r²SCAN+rVV10 gives InSn2Sr [I4/mcm] a calculated band gap of 0.00 eV.
HSE06 hybrid DFT gives RbCa4P3 [R-3m] a calculated band gap of 1.84 eV.
HSE06 hybrid DFT predicts that BrFPd [P3m1] has a calculated band gap of 2.38 eV.
HSE06 hybrid DFT gives SnSiO4 [P2/c] a calculated band gap of 4.61 eV.
HSE06 hybrid DFT predicts that B2BeKN3 [Cmcm] has a calculated band gap of 2.91 eV.
r²SCAN+D4 predicts that LaScSe3 [Cmcm] has a calculated band gap of 0.49 eV.
HSE06 hybrid DFT predicts that CdS4Sb2 [C2/m] has a calculated band gap of 1.93 eV.
HSE06 hybrid DFT gives tin(II) orthophosphate [P21/c] a calculated band gap of 3.36 eV.
r2SCAN meta-GGA predicts that Li2Ge4O9 [Pca21] has a calculated band gap of 3.70 eV.
HSE06 hybrid DFT predicts that AuClI2 [C2/m] has a calculated band gap of 0.49 eV.
HSE06 hybrid DFT gives fluorite-type radium fluoride a calculated band gap of 7.90 eV.
HSE06 hybrid DFT gives NaPPb [P63mc] a calculated band gap of 0.68 eV.
HSE06 hybrid DFT predicts that wurtzite-stannite Ag2GeS4Zn has a calculated band gap of 1.93 eV. When Ag2GeS4Zn (phase not stated) is measured, the band gap is 2.5 eV (powder).
HSE06 hybrid DFT predicts that Bi2ClO4Y [P4/mmm] has a calculated band gap of 2.37 eV. In the lab, Bi2ClO4Y (P4/mmm) shows a band gap of 2.5 eV (powder, diffuse reflectance).
r2SCAN meta-GGA predicts that HfO2Se2Zr [P4mm] has a calculated band gap of 1.77 eV.
r²SCAN+rVV10 predicts that caesium germanium iodide [Pmn21] has a calculated band gap of 0.89 eV. Measurements on CsGeI3 (R3m) find a band gap of 1.6 eV.
r2SCAN meta-GGA predicts that KTh2V3O12 [I41/a] has a calculated band gap of 3.23 eV.
HSE06 hybrid DFT gives K3Ba3AsP2 [Cmcm] a calculated band gap of 1.21 eV.
HSE06 hybrid DFT gives AlNbO6PbSr [P42/mmc] a calculated band gap of 3.66 eV.
HSE06 hybrid DFT gives Ba2I2O [P42/m] a calculated band gap of 3.61 eV.
r2SCAN meta-GGA predicts that ErEu3Ga2 [Pmc21] (remark: 4f levels left out) has a calculated band gap of 0.00 eV.
r²SCAN+rVV10 gives CaSnTe2 [R-3m] a calculated band gap of 1.33 eV.
r2SCAN meta-GGA predicts that Ba3Ca2Ge3 [I-42m] has a calculated band gap of 0.00 eV.
HSE06 hybrid DFT gives Cl3Ge3O4P [R3] a calculated band gap of 4.80 eV.